Calculated properties

When Ca1 O2 in Pna2$_1$, No. 33 (-2% (001) biaxial strain) is calculated with DSH, the theoretical bandgap is 8.25 eV.
When F2 H1 Li3 in Immm, No. 71 is calculated with hybrid DFT (HSE06), the theoretical bandgap is 7.36 eV.
When Au1 Cu1 Rh1 Y1 in Pmmm, No. 47 is calculated with DFT (r2SCAN), the theoretical bandgap is 0.00 eV.
Measurements on Mo1 Te2 (2H, P63/mmc) find a band gap of 0.88 eV (300 K, infrared measurement at ambient conditions). We ran r2SCAN+SOC on Mo1 Te2 in Pnnm, No. 58 and found that its theoretical bandgap is 0.00 eV.
When GaNbF6 in Fm-3m is calculated with hybrid DFT (HSE06), the theoretical bandgap is 4.68 eV.
We ran DD-r2SCANH on Au1 Ca1 Sb1 Sr1 in F-43m, No. 216 and found that its theoretical bandgap is 0.85 eV.
We ran DFT (r2SCAN) on Ba2 Bi1 O6 Sc1 in R-3, No. 148 (-2% (0001) biaxial strain) and found that its theoretical bandgap is 2.48 eV.
We ran hybrid DFT (HSE06) on GdMoN3 in Cmcm and found that its theoretical bandgap is 1.53 eV.
When unstrained NbN (Fm-3m) is measured, the band gap is 0 eV (a metal, no gap). When WC-type NbN (uniaxial strain ∥ [11-20]: -2%) is calculated with AM05, the theoretical bandgap is 0.00 eV.
We ran hybrid DFT (HSE06) on Cu2 In1 Rh3 in P4/mmm, No. 123 (at the lattice parameters of Rh$_3$Zn$_2$In) and found that its theoretical bandgap is 0.00 eV.
As measured, unstrained MgSe (zinc blende, F-43m) has a band gap of 4.05 eV (300 K). We ran DD-r2SCANH on rock-salt MgSe in Fm-3m, No. 225 (ε = +2.4% along [001], all other strain components zero) and found that its theoretical bandgap is 3.10 eV.
When Cd1 Mg2 O4 Zn1 in P-4m2, No. 115 (+1% (001) biaxial strain) is calculated with hybrid DFT (HSE06), the theoretical bandgap is 2.92 eV.